First-principles data

GGA-PBE predicts that a neutral Sb vacancy in In2GaAs2Sb [P3m1] (24-atom cell) has an avg. 1NN radial relaxation around the defect (+ outward, − inward) of -0.261 angstrom and a max. displacement of host atoms of 0.502 angstrom.

HSE06@PBE gives a two-dimensional crystal of Ge₂SSe [Pmc2₁] (3 layers thick) (remark: doubtful) an ionization potential of 4.65 eV. In the lab, Ge2SSe (alloy, Pnma) shows an ionisation energy of 5.6 eV (XPS).

r²SCAN predicts that Cl incorporated on the N sublattice (next to 1 Hf, 2 Mo and 3 Ti) in Hf₃Ti₂MoN₆ [Pm] (with 8.33% chlorine) has a DOS within ~0.4 eV of E_F of 0.287 states/eV per atom.

LDA predicts that a sheet of Sb8TeS11 (remark: doubtful) has a conduction band minimum below the vacuum level of 4.46 eV.